DFT results

Compound	Space group	experiment	Functional	Remark	Calculated E_gap [eV]
GaGeBi	I4mm	-	r²SCAN+rVV10	-	0.00
AgHg2AlS4	I-4	-	HSE06	-	1.50
OsAl3	P4_2/mnm, #136	-	DD-r²SCANH with spin-orbit coupling	-	0.85
YBiO3	R3c, #161	YBiO3 (defective fluorite-type cubic, Fm-3m): smallest direct gap 3.6 eV (film, spectroscopic ellipsometry and optical transmission)	HSE06	-	4.13
orthorhombic CaHfO3	Pnma	-	DD-RSH-CAM with spin-orbit coupling	-	7.55
Ga2GeSe	I-42d	-	evGW0	-	1.41
Ti3Sn7O20	Cmmm, #65	-	r2SCAN	-	2.20
scheelite HfGeO4	-	-	PBE0	-	7.00
Bi2Ge3O9	P6_3/m, #176	-	HSEsol	-	4.56
RuSi2	Cmce, #64	-	an optimally tuned hybrid with spin-orbit coupling	-	0.80
Sc2GeO5	P2_1/c, #14	-	r2SCAN	-	4.65
Cu3AsSe4	Pmn2_1, #31	Cu3AsSe4 (I-42m): band gap 0.88 eV (298 K)	HSE06	-	0.15
CaNb2O4	Pbcm	-	PBE0	-	2.83
RbK2Ho(PO4)2	P-3m1, #164	-	HSE06	4f levels left out	6.75
ZrP2O6F2	P-3m1, #164	-	HSE06+D3	-	6.09
ScPtGe	Pnma	-	r2SCAN	-	0.00
NaRhTe2	P-3m1	-	r²SCAN+rVV10	-	0.43
KInTe2	I4/mcm	-	r2SCAN	-	1.36
CsCuZrSe3	Cmcm, #63	-	r2SCAN	-	0.54
BiMg2VO6	Cmcm, #63	-	HSE06	-	4.69
Co21Ge2B6	Fm-3m	-	r2SCAN	-	0.00
pyrochlore Ca2Ru2O7	-	-	r2SCAN	-	0.15
Y2CuAl3	Cm	-	r2SCAN	-	0.00
Cu2HgGeTe2Se2	C2	-	HSE06	-	0.44
tetragonal PtS	-	optical gap 0.8 eV (298 K)	DD-r²SCANH with spin-orbit coupling	-	1.26
LiScSi2O6	C2/c	-	GW (G0W0 from r²SCAN)	-	8.87
Zn4InGaO7	P6_3/mmc, #194	Zn4InGaO7 (amorphous): optical gap 2.85 eV (298 K, nominal target composition, film Zn content differs, Tauc plot)	HSE06	-	2.79
Ag2ReCl6	R-3, #148	-	HSE06	-	2.53
InAl2N3	Cmc21	-	HSE06+D3	-	3.71
CaMg2N2	P-3m1, #164	band gap 3.2 eV (trigonal P-3m1, powder, 300 K, diffuse reflectance)	HSE06	-	3.27
Sc5Al2O2	Imma, #74	-	r2SCAN	-	0.00
YWN2	Pnma, #62	-	r²SCAN+rVV10	-	0.00